{"compound": "NiTeSe4", "space_group": "P-1", "system": "on the lattice of PtTeSe4", "method": "rVV10", "remark": "without LO-TO splitting", "highest optical phonon frequency at Γ [1/cm]": 227}
{"compound": "monoclinic Na₂CdSiSeTe₃", "space_group": "Cm, No. 8", "method": "DFT-r2SCAN", "remark": "without LO-TO splitting", "highest optical phonon frequency at Γ [1/cm]": 408}
{"compound": "VZrSnSe6", "space_group": "R3", "method": "r²SCAN+rVV10", "remark": "without LO-TO splitting", "highest optical phonon frequency at Γ [1/cm]": 265}
{"compound": "tetragonal Zn₅SeTe₄", "space_group": "I-4, No. 82", "method": "PET-OMAD-S (machine-learned potential)", "remark": "without LO-TO splitting", "highest optical phonon frequency at Γ [1/cm]": 203}
{"compound": "Ni₃In₂Se₂ shandite", "system": "-2.25% biaxial strain in the (11-20) plane, other dimensions held", "method": "DFT-PBEsol", "remark": "without LO-TO splitting", "highest optical phonon frequency at Γ [1/cm]": 356}
{"compound": "Ga3Al2P4Sb", "space_group": "R3m", "method": "DFT-r2SCAN", "remark": "without LO-TO splitting", "highest optical phonon frequency at Γ [1/cm]": 449}
{"compound": "V2MoCr", "space_group": "Fm-3m", "system": "+1.5% uniaxial strain along [110]", "method": "DFT-PBEsol", "remark": "without LO-TO splitting", "highest optical phonon frequency at Γ [1/cm]": 307}
{"compound": "orthorhombic LaVO₄", "space_group": "Pban, No. 50", "method": "PET-OMAD-S (machine-learned potential)", "remark": "without LO-TO splitting", "highest optical phonon frequency at Γ [1/cm]": 790, "expt.": "LaVO4 (P21/c): highest zone-centre phonon 882 cm⁻¹ (single crystal, polarized Raman)"}
{"compound": "Ba2TlTaO6", "space_group": "Fm-3m", "method": "r²SCAN+D3(BJ)-ATM", "remark": "without LO-TO splitting", "highest optical phonon frequency at Γ [1/cm]": 813}
{"compound": "InAl3Sb4", "space_group": "R3m", "system": "on the lattice of GaAl3Sb4", "method": "DFT-PBEsol", "remark": "without LO-TO splitting", "highest optical phonon frequency at Γ [1/cm]": 337}
{"compound": "cubic Nb₃CrC₄", "space_group": "Pm-3m, No. 221", "system": "-1% biaxial strain in the (001) plane", "method": "PET-OMat-S (machine-learned potential)", "remark": "without LO-TO splitting", "highest optical phonon frequency at Γ [1/cm]": 599}
{"compound": "tetragonal Y₂VBiO₈", "space_group": "I-4m2, No. 119", "method": "DFT-PBEsol", "remark": "without LO-TO splitting", "highest optical phonon frequency at Γ [1/cm]": 862}
{"compound": "trigonal InAl₅As₃P₃", "space_group": "P3m1, No. 156", "system": "-3% biaxial strain in the (0001) plane", "method": "DFT-r2SCAN", "remark": "without LO-TO splitting", "highest optical phonon frequency at Γ [1/cm]": 478}
{"compound": "hexagonal NaInO₂", "space_group": "P6₃/mmc, No. 194", "method": "DFT-PBEsol", "remark": "without LO-TO splitting", "highest optical phonon frequency at Γ [1/cm]": 509}
{"compound": "tetragonal GaAl₂N₃", "space_group": "I4/mmm, No. 139", "system": "at 20 GPa", "method": "DFT-r2SCAN", "remark": "without LO-TO splitting", "highest optical phonon frequency at Γ [1/cm]": 803}
{"compound": "tetragonal MgZnTe₂", "space_group": "I-42d, No. 122", "system": "-1% biaxial strain in the (110) plane", "method": "DFT-r2SCAN", "remark": "without LO-TO splitting", "highest optical phonon frequency at Γ [1/cm]": 262}
{"compound": "rhombohedral Hg₂SeTe", "space_group": "R3m, No. 160", "system": "+1.5% biaxial strain in the (11-20) plane", "method": "DFT-PBEsol", "remark": "without LO-TO splitting", "highest optical phonon frequency at Γ [1/cm]": 162}
{"compound": "tetragonal MgCdGe₂As₄", "space_group": "I-4, No. 82", "system": "at 2 GPa", "method": "PET-OMat-S (machine-learned potential)", "remark": "without LO-TO splitting", "highest optical phonon frequency at Γ [1/cm]": 296}
{"compound": "wurtzite BeO", "method": "DFT-PBEsol", "remark": "without LO-TO splitting", "highest optical phonon frequency at Γ [1/cm]": 871, "expt.": "highest zone-centre phonon 1097 cm⁻¹ (bromellite, Raman)"}
{"compound": "orthorhombic NbVFe", "space_group": "Imma, No. 74", "system": "+2.4% biaxial strain in the (010) plane, other dimensions held", "method": "PET-OMat-S (machine-learned potential)", "remark": "without LO-TO splitting", "highest optical phonon frequency at Γ [1/cm]": 335}
{"compound": "LiZrIrSn", "space_group": "F-43m", "method": "PET-OMat-S (machine-learned potential)", "remark": "without LO-TO splitting", "highest optical phonon frequency at Γ [1/cm]": 364}
{"compound": "monoclinic BaC₂", "space_group": "C2/m, No. 12", "method": "DFT-HSE06", "remark": "without LO-TO splitting", "highest optical phonon frequency at Γ [1/cm]": 1933, "expt.": "BaC2 (I4/mmm): highest zone-centre phonon 1832 cm⁻¹ (powder)"}
{"compound": "α-Bi₂Te₃", "system": "-3.6% uniaxial strain along [1-100]", "method": "DFT (LDA)", "remark": "without LO-TO splitting", "highest optical phonon frequency at Γ [1/cm]": 144, "expt.": "unstrained Bi2Te3 (rhombohedral, R-3m): highest zone-centre phonon 133 cm⁻¹ (300 K, Raman)"}
{"compound": "tetragonal Ba₂SrNBi", "space_group": "P4/mmm, No. 123", "method": "AM05", "remark": "without LO-TO splitting", "highest optical phonon frequency at Γ [1/cm]": 135}